| Compound | Space group | Method | Computed SOC-corrected band gap [eV] | experiment |
|---|---|---|---|---|
| monoclinic Pt₂IrTe₆ | C2/m | r2SCAN+rVV10 | 0.00 | - |
| LaPTe | P21/m | HSE | 0.00 | - |
| tetragonal Co₄NiPt₄ | I4/mmm | r²SCAN | 0.00 | - |
| SrPd2Sb2 | P21/m | HSE | 0.00 | SrPd2Sb2 (I4/mmm): band gap 0 eV (a metal, no gap) |
| rhombohedral Sc₄AgAu₂Zn | R3̄m | r²SCAN | 0.00 | - |
| Na4Pu3AsS8 | R-3m | r²SCAN | 0.58 | - |
| monoclinic MgIrP | P2₁/c | HSE | 0.00 | - |
| RbYCu2Sb2 | P-3m1 | HSE | 0.00 | - |
| tetragonal Y₂VPt₉ | P4/mmm | r²SCAN | 0.00 | - |
| PtCu4Zn3 | Pmma | r²SCAN | 0.00 | - |
| monoclinic Pd₄AgSn | C2/m | r²SCAN | 0.00 | - |
| hexagonal Y₄SnC₂S | P6̄m2 | r²SCAN | 0.00 | - |
| tetragonal Mg₃HfAu₄ | P4/mmm | r²SCAN | 0.00 | - |
| orthorhombic Gd₈CrTe₁₃Cl | Cmc2₁ | r2SCAN+rVV10 | 0.00 | - |
| rhombohedral YPt₂Zn | R3̄m | r²SCAN | 0.00 | - |
| CoGaSn2Te | P4/mmm | r²SCAN | 0.00 | - |
| trigonal Y₃PTe₂ | P3̄m1 | HSE | 0.00 | - |
| orthorhombic Hf₄ZrTi₃ | Pmm2 | r²SCAN | 0.00 | - |
| orthorhombic Sc₅Hf₃ | Pmm2 | r²SCAN | 0.00 | - |
| orthorhombic Y₃Au₂Ga₇ | Cmmm | r²SCAN | 0.00 | - |
| monoclinic Ta₂Te | C2/m | HSE | 0.00 | - |
| Fe2IrPt9 | P4/mmm | r²SCAN | 0.00 | - |
| monoclinic Tl₃Cr₂VSe₆ | C2/m | r²SCAN | 0.00 | - |
| monoclinic Hg₂PuF₄ | C2/m | r2SCAN+U | 0.00 | - |